{"formula": "monoclinic Ga2O3", "case": "(100) facet, 6.1 Å thick", "xc": "PW91", "computed bandgap [eV]": 2.0, "experimental value": "bulk Ga2O3 (β, C2/m): optical gap 4.7 eV (single crystal, (100) face, UV transmission)"}
{"formula": "cristobalite-type BPO4", "case": "Si on the B site (Si_B), 1/5 substitution", "xc": "optB88-vdW", "remark": "doubtful: it includes the strain energy of another functional's geometry", "substitution energy E_sub [eV]": 4.3}
{"formula": "PbBi", "sg": "Fm-3m", "case": "(001) facet, 9.6 Å thick", "xc": "PET-OMAD-S (machine-learned potential)", "surface energy γ [J/m²]": 0.3}
{"formula": "Mg2ZrO4", "sg": "Imma", "case": "La substituting for Zr, 1 in 4", "xc": "PBEsol", "remark": "doubtful: the moment doesn't fit the electron count, so bands are partly filled on this k-mesh", "computed maximum gap around the Fermi energy [eV]": 3.585, "computed HOMO-LUMO energy gap ΔEHL [eV]": 0.000}
{"formula": "ordered WS0.5Se1.5", "sg": "P2/m", "case": "free-standing 2D crystal, 1-layer", "xc": "HSE06@PBE", "computed bandgap [eV]": 2.2}
{"formula": "SnSSe", "sg": "C2/m", "case": "sheet, 3 layers", "xc": "HSE06@PBE", "computed minimum direct energy gap [eV]": 1.699}
{"formula": "WOS", "sg": "Cmmm", "case": "(100) facet, 10.4 Å thick", "xc": "PBEsol", "density of states within about 0.2 eV of the Fermi energy [states/eV per atom]": 0.675}
{"formula": "Pb3S2Se", "sg": "P-3m1", "case": "(10-10) facet, 7.3 Å thick", "xc": "RPBE", "ionisation energy [eV]": 5.0}
{"formula": "Mg2CdZn3O6", "sg": "Cm", "case": "Y on the Mg site (Y_Mg) (site 2 of 2), 1/6 substitution", "xc": "PBEsol", "computed maximum gap around the Fermi energy [eV]": 1.031, "computed HOMO-LUMO energy gap ΔEHL [eV]": 0.000}
{"formula": "tetragonal ZrO2", "case": "neutral vacancy on the Zr sublattice (V_Zr), Zr-rich limit, 24-atom supercell", "xc": "LDA", "remark": "doubtful: it includes the strain energy of another functional's geometry", "E_form [eV]": 17.5}
{"formula": "2H-WTe2", "sg": "P63/mmc", "case": "free-standing 2D crystal, 1-layer", "xc": "rVV10", "ionisation energy [eV]": 4.8}
{"formula": "TlGaSe2", "sg": "I4/mcm", "xc": "PBEsol", "volume [Å³ per atom]": 25, "experimental value": "volume 26.01 Å³/atom (diffraction)"}
{"formula": "ordered PtGe0.5Si0.5", "sg": "Pmn21", "case": "(100) facet, 3.6 Å thick", "xc": "PBE", "remark": "doubtful: it includes the strain energy of another functional's geometry", "surface energy γ [J/m²]": 0.9}
{"formula": "Nb4Co4SnPb3", "sg": "P-43m", "xc": "rSCAN", "remark": "doubtful: it includes the strain energy of another functional's geometry", "formation enthalpy [eV/atom]": -0.1}
{"formula": "ordered Hf0.5Zr0.5O2", "sg": "Pc", "xc": "PBE", "volume [Å³ per atom]": 11}
{"formula": "ZrSiO4", "sg": "I41/amd", "xc": "HSE06@PBE", "computed minimum direct energy gap [eV]": 7.351}